First-principles data

Within hybrid DFT (HSE06), monoclinic CdAg2GeSe3Te [Cm, #8] (-1% uniaxial deformation along [100]) is found to have a lattice parameter a of 8.495 Å, a lattice parameter b of 8.420 Å, a unit-cell parameter c of 7.507 Å, a mass density of 5.694 g/cm³, an avg. NN distance rNN of 2.512 Å and a d_min(Ag–first shell) of 2.651 Å.
Within DFT (r2SCAN), orthorhombic GaTi2 [Cmcm, #63] is found to have a ΔHf of -0.40 eV per atom. As measured, GaTi2 (P63/mmc) has a formation enthalpy of -117 kJ/mol (powder, 298 K, direct synthesis calorimetry).
Within vdW-DF, monoclinic Pt3CoNb4Si4 [Pm, #6] (at the lattice parameters of Nb4CoPt3Ge4) is found to have a calculated Eg of 0.00 eV.
tetragonal CuAuPt4Co2 [P4mm, #99] was studied in PET-OMat-S (machine-learned potential), where its average volume per atom equals 14.4 Å3/atom.